Simulation summary

PBEsol+DMFT gives the CoAg₃Cu₂ (112̄0) surface in P3m1, no. 156 (4.1 Å film) a max. long-lived d moment (PM state) of 1.804 μ_B, a maximum instantaneous local moment of a d shell of 1.931 μ_B and a quasiparticle mass enhancement 1/Z of 3.892.
PET-OMat-S (machine-learned potential) predicts that the ZrTi₂In₅ (100) surface in I4/mmm, no. 139 (8.5 Å film) has a surface energy σ of 1.05 J m⁻².
r²SCAN gives Zr3CoNi2Al3 in P-62m an a of 6.818 Å, a unit-cell edge length c of 3.525 Å, a density of 6.213 g/cm^3, a mean nearest-neighbor separation of 2.569 Å and an average nearest-neighbor distance around Zr (CN = 11) of 2.866 Å.
MACE-MPA-0 (machine-learned potential) gives Zr2PtGe in P21/m a V/N of 19.7 Å³ per atom.
MACE-MPA-0 (machine-learned potential) gives Ru₃Co₂Ni in P3m1, no. 156 a polycrystalline shear modulus in the Voigt-Reuss-Hill approximation of 122.3 GPa, an E_VRH of 312.8 GPa, a C11 of 441.8 GPa, a C12 of 165.7 GPa, a C13 of 123.9 GPa and a C33 of 409.8 GPa.
HSE06+D3(BJ) predicts that TiHfZrTaSe8 in P2/m has an E_form of -1.28 eV/atom.
HSE06 predicts that Fe₄Co₆NiPd₅ in P1̄, no. 2 (remark: doubtful: it includes the strain energy of another functional's geometry) has an enthalpy of mixing ΔH_mix from the C2/m end members Fe₂Co₃Ni₃ and Fe₂Co₃Pd₃ of 16.70 meV/atom.
GGA-PBEsol predicts that a neutral Si-on-Pd antisite in Hf3PdNiSi3 in Amm2 (48-atom cell, from the pure elements) has a defect formation energy of 1.15 eV.
TM predicts that a neutral Hf vacancy (site 1 of 4) in Hf4S3Se3Te2 in P3m1 (36-atom cell, from the pure elements) (remark: doubtful: it includes the strain energy of another functional's geometry) has a defect formation energy of 7.47 eV.
HSE06 predicts that V(Rh)× (10-fold site) in CuRh₂Sn₂ in Pmma, no. 51 (30-atom cell) has a DOS within ~0.4 eV of E_F of 0.359 states/eV per atom.
GGA-PBEsol gives WAlO₄ in C2/m, no. 12 an a of 9.120 Å, a unit cell dimension b of 5.719 Å, a unit-cell edge length c of 4.563 Å and a conventional unit-cell parameter β of 92.25 deg. In experiments on it, a = 9.069, b = 5.705, c = 4.541 Å (X-ray diffraction, on the paper's own axes).
r²SCAN gives NbVMo₂F₁₂ in I4/mmm, no. 139 (remark: not the ground state) an a of 8.136 Å, a unit-cell edge length c of 8.138 Å and an average nearest-neighbor distance around Nb (CN = 6) of 2.001 Å.
HSE06 gives Nb₄GeSe₈ in C2/m, no. 12 a calculated electronic band gap of 0.00 eV.
GGA-PBEsol predicts that As(Zn)× in FrZnAs in P6₃/mmc, no. 194 (24-atom cell, from the pure elements) has a defect formation energy of 0.93 eV.
PET-OMAD-S (machine-learned potential) predicts that the V₅Cr₄Ni (110) surface in P4/mmm, no. 123 (8.2 Å film) has a surface energy σ of 2.85 J m⁻².
HSE06+D3(BJ) predicts that As(S) (site 4 of 4) in In₃GaSe₂S₂ in P3m1, no. 156 (1 in 12) has a calculated widest band gap in the vicinity of the Fermi level of 0.705 eV, a calculated ε(lowest unoccupied) − ε(highest occupied) of 0.259 eV, a total spin magnetic moment of the cell of 1 μ_B and a max. atomic spin moment m_s of 0.221 μ_B.
GGA-PBEsol predicts that V(O)× in YSO in Cmce, no. 64 (36-atom cell) (remark: doubtful: it relaxed to a cell whose proportions differ from the given one's by over 8%) has a calculated widest band gap in the vicinity of the Fermi level of 0.474 eV and a calculated ε(lowest unoccupied) − ε(highest occupied) of 0.149 eV.
TPSS predicts that Cl(B) in α-MoB₂ in P6/mmm, no. 191 (1 in 16) (remark: doubtful: it includes the strain energy of another functional's geometry) has a substitution energy of 5.29 eV.
HSE06 predicts that the C54-TiSi₂ (110) surface (6.2 Å film) has a DOS within ~0.2 eV of E_F of 0.294 states/eV per atom.
r2SCAN+D3(BJ)-ATM predicts that As(N) (next to 3 Be and 1 P) in Be₂PN₃ in Cmc2₁, no. 36 (1 in 18) (remark: doubtful: the cell isn't fully relaxed) has a substitution energy of 6.80 eV.
GGA-PBEsol gives Si(C)× in Sc₃SiC in Pm3̄m, no. 221 (35-atom cell, from the pure elements) a defect formation energy of 3.94 eV.
r²SCAN predicts that the SrPtAs (100) surface in I4₁md, no. 109 (12.8 Å film) has a mean nearest-neighbor separation of 2.686 Å, a slab thickness between the outermost nuclei of 11.70 Å and a shortest interatomic distance of 2.400 Å.
B3PW91 predicts that Pb(Si) in β-Si₃N₄ (16.7% Pb) has a calculated widest band gap in the vicinity of the Fermi level of 3.457 eV and a calculated ε(lowest unoccupied) − ε(highest occupied) of 3.457 eV. As measured, undoped Si3N4 (amorphous) has a band gap of 5.0 eV (298 K).
GGA-PBEsol predicts that a (100) slab of Hf₃Al₂ (about 11 Å thick, with Sn for the outermost Al) has a DOS within ~0.2 eV of E_F of 0.992 states/eV per atom.